r2SCAN+rVV10 predicts that orthorhombic MoRuBi$_4$ in P2$_1$2$_1$2 has a calculated bandgap of 0.00 eV.
HSE06 predicts that tetragonal Sr$_4$AcAsSe$_4$ in P4/nmm has a calculated bandgap of 0.69 eV.
HSE06 gives rhombohedral Ga$_2$GeSiSe$_2$ in R3m a calculated bandgap of 1.32 eV.
HSE06 with spin-orbit coupling predicts that tetragonal CuBe$_2$GaTe$_4$ in I$\bar{4}$ has a calculated bandgap of 1.34 eV.
r2SCAN gives cubic Tl$_2$Ge$_2$O$_7$ in Fd$\bar{3}$m a calculated bandgap of 0.36 eV.
HSEsol gives monoclinic Pm$_{31}$CdN$_{31}$S in Cm (remark: 4f levels left out) a calculated bandgap of 0.81 eV.
HSE06 gives tetragonal Li$_3$Ti$_5$Ir$_3$Pt$_2$Sn$_5$ in I$\bar{4}$m2 a calculated bandgap of 1.49 eV.
HSE06 gives triclinic Al4 F30 In4 Ni1 Zn1 in P-1, triclinic a calculated bandgap of 2.85 eV.
HSE06 gives monoclinic CdSnGeO$_5$ in C2/c a calculated bandgap of 3.49 eV.
HSE06 gives Ca3PbO4 in I4/mmm a calculated bandgap of 2.43 eV.
r2SCAN+rVV10 predicts that orthorhombic Cs$_2$Li$_2$BeAl$_2$As$_4$ in Ibam has a calculated bandgap of 0.46 eV.
an optimally tuned hybrid with spin-orbit coupling predicts that K3NbTeS3 in Pm has a calculated bandgap of 3.08 eV.
HSE06 predicts that AlAsO4 in I41md has a calculated bandgap of 2.94 eV.
HSE06 predicts that triclinic Bi$_7$SnSi$_5$O$_{20}$(AsO$_4$) in P1 has a calculated bandgap of 3.68 eV.
HSE06 gives triclinic Sr$_{12}$IrTa$_7$O$_{32}$ in P1 a calculated bandgap of 2.09 eV.
r2SCAN+rVV10 gives orthorhombic Cs$_2$TiTe$_3$ in Cmcm a calculated bandgap of 0.67 eV.
PBE0 predicts that cubic Ba$_{27}$O$_{26}$Te in Fm$\bar{3}$m has a calculated bandgap of 3.68 eV.
r2SCAN+rVV10 predicts that tetragonal Mg$_2$HgZnSe$_4$ in I$\bar{4}$2m has a calculated bandgap of 1.62 eV.
Experiment gives BiInS3 (Pnma) a band gap of 1.3 eV (film, 500 nm, optical absorption). HSE06 gives BiInS3 in Pm a calculated bandgap of 2.57 eV.
r2SCAN+rVV10 predicts that MgSn2(BO3)2(CO3)2 in R-3 has a calculated bandgap of 4.00 eV.
HSE06 predicts that tetragonal Cs$_3$SbO in P$\bar{4}$m2 has a calculated bandgap of 0.91 eV.
HSE06 gives ZnCoP2S6 in P21 a calculated bandgap of 2.64 eV.
HSE06 gives tetragonal AgAlI$_4$ in P$\bar{4}$2c a calculated bandgap of 3.92 eV.
In the lab, Zr3N4 (Pnma) shows a band gap of 1.8 eV (optical absorption). HSE06 predicts that orthorhombic Zr$_3$N$_4$ in Pnma has a calculated bandgap of 1.98 eV.
DD-RSH-CAM with spin-orbit coupling predicts that Li3Ta8Os3Ir5Sn5Ge3 in Pmm2 has a calculated bandgap of 0.89 eV.
HSE06 gives monoclinic LiCuZn$_4$Al$_2$O$_8$ in Pm a calculated bandgap of 1.82 eV.
HSE06 predicts that monoclinic Zn$_3$GaAl$_5$Se$_{10}$S$_2$ in C2 has a calculated bandgap of 2.84 eV.
r2SCAN gives orthorhombic CsPt$_2$Sn in Pmmn a calculated bandgap of 0.00 eV.
HSEsol gives Mg4Cd4Zn7GeSe16 in P1 a calculated bandgap of 1.26 eV.
DD-r2SCANH with spin-orbit coupling gives orthorhombic Ba$_4$Sb$_2$O in Pcca a calculated bandgap of 1.12 eV.
HSE06 gives monoclinic CsLi$_3$Si$_4$O$_{10}$ in C2/m a calculated bandgap of 6.23 eV.
When CdIn2Te4 (I-4) is measured, the band gap is 1.15 eV (indirect). HSE06 predicts that tetragonal CdIn$_2$Te$_4$ in P$\bar{4}$2m has a calculated bandgap of 1.53 eV.